According to GFN1-xTB (tight binding), Ti3S3Se2Te (P3m1) (remark: doubtful: it relaxed to a cell whose proportions differ from the given one's by over 8%; without LO-TO splitting) has a highest zone-center phonon frequency of 359 cm-1.
According to LDA, ordered Cs0.5K2.5Sb (P3m1) (remark: without LO-TO splitting) has a highest zone-center phonon frequency of 143 cm-1.
According to HSE06+D3(BJ), C2N2Se (Cmce) (at 2 GPa) (remark: without LO-TO splitting) has a highest zone-center phonon frequency of 2332 cm-1.
At the PBEsol level, InPd6Gd2 (P-3m1) (remark: without LO-TO splitting) shows a highest zone-center phonon frequency of 260 cm-1.
According to PBEsol, MnGeN2 (P63/mmc) (remark: without LO-TO splitting) has a highest zone-center phonon frequency of 692 cm-1.
At the PET-OMat-S (machine-learned potential) level, Sn2HfFeMn (I-4m2) (remark: without LO-TO splitting) shows a highest zone-center phonon frequency of 222 cm-1.
According to r2SCAN, cotunnite (PbCl2) (Pnma) (remark: without LO-TO splitting) has a highest zone-center phonon frequency of 223 cm-1.
At the PBEsol level, Ti4NiAg (P4/mmm) (remark: without LO-TO splitting) shows a highest zone-center phonon frequency of 318 cm-1.
At the r2SCAN level, a 2D sheet of SnGeS2Se2 (remark: without LO-TO splitting) shows a highest zone-center phonon frequency of 351 cm-1.
At the PBEsol level, PtCoAs (P4/nmm) (remark: without LO-TO splitting) shows a highest zone-center phonon frequency of 312 cm-1.
According to MACE-MPA-0 (machine-learned potential), RuV7 (I4/mmm) (remark: without LO-TO splitting) has a highest zone-center phonon frequency of 279 cm-1.
According to PBEsol, TiVCSi (P-3m1) (remark: without LO-TO splitting) has a highest zone-center phonon frequency of 683 cm-1.
At the r2SCAN+D3(BJ)-ATM level, vacancy-ordered double perovskite PtRb2Cl6 (+1% biaxial strain in the (001) plane) (remark: without LO-TO splitting) shows a highest zone-center phonon frequency of 340 cm-1.
At the PBEsol level, Ir4As4TeS3 (R3) (remark: without LO-TO splitting) shows a highest zone-center phonon frequency of 357 cm-1.
According to PBEsol, Mo8Ti (I4/mmm) (remark: without LO-TO splitting) has a highest zone-center phonon frequency of 284 cm-1.
According to PBEsol, Cu6PtCo (P-6m2) (remark: without LO-TO splitting) has a highest zone-center phonon frequency of 260 cm-1.
According to PBEsol, RePd12 (Im-3) (remark: without LO-TO splitting) has a highest zone-center phonon frequency of 235 cm-1.
According to PBEsol, HfLi2F6 (P-31m) (remark: without LO-TO splitting) has a highest zone-center phonon frequency of 580 cm-1.
According to PET-OMat-S (machine-learned potential), Al2ZnNi3 (P4/mmm) (remark: without LO-TO splitting) has a highest zone-center phonon frequency of 335 cm-1.
According to HSE06, ZnPt2CaSi (P4/nmm) (remark: without LO-TO splitting) has a highest zone-center phonon frequency of 389 cm-1.
At the MACE-MPA-0 (machine-learned potential) level, C15 Ir2Ca (remark: without LO-TO splitting) shows a highest zone-center phonon frequency of 206 cm-1.
According to PET-OMat-S (machine-learned potential), In5Ag (Cmmm) (remark: doubtful: it relaxed to a cell whose proportions differ from the given one's by over 8%; without LO-TO splitting) has a highest zone-center phonon frequency of 107 cm-1.
At the SG4 level, AlCoNbLi (F-43m) (remark: without LO-TO splitting) shows a highest zone-center phonon frequency of 507 cm-1.
In the lab, AgCl (Fm-3m) shows a highest zone-centre phonon of 119 cm⁻¹ (25 K, far-infrared reflection). At the PBEsol level, rock-salt AgCl (remark: without LO-TO splitting) shows a highest zone-center phonon frequency of 117 cm-1.